InGaPSb [Pm, monoclinic]; HSE; theoretical band gap: 0.4 eV
Ba2ZnO2Br2 [C2/m, monoclinic]; r2SCAN+D3(BJ)-ATM; theoretical smallest direct gap: 4.575 eV
Sr2ScBiO6 [R-3, rhombohedral]; r2SCAN+D3(BJ)-ATM (remark: without LO-TO splitting); highest zone-center phonon: 722 cm⁻¹
Sc4InGaN2 [P-6m2, hexagonal]; GGA-PBEsol (remark: doubtful); resistivity from phonons at 300 K (along c): 566.0 μΩ cm
stannite Cu2CdGeTe4, at 1.5 GPa; r²SCAN; theoretical band gap: 0.2 eV
AuPd [Pmma, orthorhombic], same cell size and shape as AuAg; HSE; theoretical band gap: 0.0 eV
Pb2Zn2Se3Te [C2, monoclinic]; DFT-LDA; volume: 29 Å³ per atom
SrPtO3 [Cmcm, orthorhombic]; r²SCAN; electron effective mass: 1.30 electron masses
NaGaPH [P3m1]; DFT-LDA; electron effective mass: 0.28 electron masses
Rb2KTcO4 [I-4, tetragonal], at 5 GPa; GGA-PBEsol; volume: 17 Å³ per atom
CsScGeBr6 [P312, trigonal]; r²SCAN; formation energy: -1.7 eV per atom
Ti2PtPdCu2Al2 [P-4m2, tetragonal]; SevenNet-0 (machine-learned potential) (remark: doubtful: it relaxed to a cell whose proportions differ from the given one's by over 8%); volume: 14 Å³ per atom
Ag2InSn3 [Fmm2, orthorhombic]; TPSS (remark: doubtful: it includes the strain energy of another functional's geometry); energy of mixing from AgIn2 and AgSn2 in the I4/mcm structure: 0.920 meV/atom
Zr2AuB2 [Cmmm]; HSE (remark: doubtful: it includes the strain energy of another functional's geometry); formation energy: -0.8 eV per atom
AlRhF6 [R-3, rhombohedral]; HSE; theoretical smallest direct gap: 4.376 eV
Zr8Pd [I4/mmm, tetragonal]; HSE; density of states within about 0.2 eV of the Fermi level: 1.119 states/eV per atom
CaAuSi [Pmma, orthorhombic]; PET-OMAD-S (machine-learned potential); volume: 21 Å³ per atom
AgIn2PSe2 [I-4m2, tetragonal]; DFT-LDA; lowest optical phonon at the zone centre (negative if imaginary): 28.64 cm⁻¹
LiZnSbO4 [I-4, tetragonal]; GGA-PBEsol; shear modulus (Hill average): 13.87 GPa; Young's modulus (Hill average): 37.73 GPa; elastic constant C11: 43.62 GPa; elastic constant C12: 39.74 GPa; elastic constant C13: 53.73 GPa
scandium oxysulphide [P-3m1, trigonal]; N12; volume: 13 Å³ per atom; vs experiment: Sc2O2S (P63/mmc): volume = 13.43 Å³/atom (diffraction)
Ta3Nb5Pt2 [Amm2, orthorhombic]; r²SCAN; mean distance from Nb to its 14 nearest neighbours: 3.033 Å
SrFeGe [P4/nmm, tetragonal]; GGA-PBEsol (remark: not the ground state); lowest optical phonon at the zone centre (negative if imaginary): 55.77 cm⁻¹
Ti3S4Se2 [P3m1, trigonal]; rSCAN; density of states within about 0.2 eV of the Fermi level: 0.184 states/eV per atom
Zn3AsBr3 [Pm, monoclinic]; GGA-PBEsol; volume: 27 Å³ per atom